{"compound": "AgF", "space_group": "Pm3̄m", "system": "+2% biaxial strain in the (001) plane", "method": "PET-OMat-S (machine-learned potential)", "lowest optical phonon at the zone centre (negative if imaginary) [cm⁻¹]": 99.51}
{"compound": "ordered Hf₀.₂Ti₀.₈Se₂", "space_group": "P3̄m1", "system": "at 1.5 GPa", "method": "PBE+D3(BJ)", "lattice constant a [Å]": 3.506, "lattice constant c [Å]": 28.91, "density [g/cm³]": 6.260, "mean distance to the nearest neighbour [Å]": 2.558, "shortest distance from Hf to its first shell of neighbours [Å]": 2.628, "longest distance from Hf to its first shell of neighbours [Å]": 2.628}
{"compound": "Co₂MgO₃", "space_group": "P3m1", "method": "rigid-ion Morse (force field)", "remark": "not the ground state", "lowest optical phonon at the zone centre (negative if imaginary) [cm⁻¹]": 80.20}
{"compound": "HfS2", "system": "sheet, +0.75% uniaxial strain in its plane, at right angles to a shortest lattice vector", "method": "MACE-MPA-0 (machine-learned potential)", "lowest optical phonon at the zone centre (negative if imaginary) [cm⁻¹]": 156.7}
{"compound": "CuAgIrCo", "space_group": "P3m1", "system": "on the lattice of RuIrAgCu", "method": "DFT (PBE)", "mean distance to the nearest neighbour [Å]": 2.618, "mean distance from the Co site to its 12 nearest neighbours [Å]": 2.661}
{"compound": "NbTaC", "space_group": "P3m1", "system": "+1.5% uniaxial strain along [0001]", "method": "DFT (PBE)", "mean transverse strain [%]": -0.320}
{"compound": "cubic SnSrO₃", "space_group": "Pm3̄m", "method": "RPBE", "volume [Å³ per atom]": 14.5, "measured": "SnSrO3 (Pnma): volume = 13.07 Å³/atom (diffraction)"}
{"compound": "Na2Bi2SO3", "space_group": "Imm2", "method": "revTPSS", "remark": "doubtful: it includes the strain energy of another functional's geometry", "formation energy [eV per atom]": -1.14}
{"compound": "Ga4TeSeS2", "space_group": "P3m1", "method": "SevenNet-l3i5+D3(BJ) (machine-learned potential)", "elastic constant C44 [GPa]": 5.02}
{"compound": "Al3BAs4", "space_group": "P-43m", "method": "DFT-LDA", "remark": "without LO-TO splitting", "highest zone-center phonon [cm⁻¹]": 535}
{"compound": "Os₂KS₆", "space_group": "Fd3̄m", "method": "DFT (PBE)", "density of states within about 0.4 eV of the Fermi level [states/eV per atom]": 0.925}
{"compound": "rock-salt ScS", "space_group": "Fm3̄m", "method": "PET-OMat-S (machine-learned potential)", "volume [Å³ per atom]": 17.8, "measured": "volume = 17.23 Å³/atom (diffraction)"}
{"compound": "ordered GeS₀.₂₅Se₀.₅Te₀.₂₅", "space_group": "Pm", "system": "+3.6% uniaxial strain along [100]", "method": "PBE+D2", "hole mass (harmonic mean over directions) [m_e]": 0.764}
{"compound": "alpha-AuSe", "system": "started as C2/m (form 2)", "method": "PBE+D4", "volume [Å³ per atom]": 23.1, "measured": "volume = 23.11 Å³/atom (diffraction)"}
{"compound": "Hg₃Cd₃S₅Te", "space_group": "P3m1", "method": "DFT (PBE)", "remark": "doubtful: it includes the strain energy of another functional's geometry", "formation energy [eV per atom]": -0.51}
{"compound": "L11 CuNi", "space_group": "R3̄m", "method": "WC", "volume [Å³ per atom]": 10.8}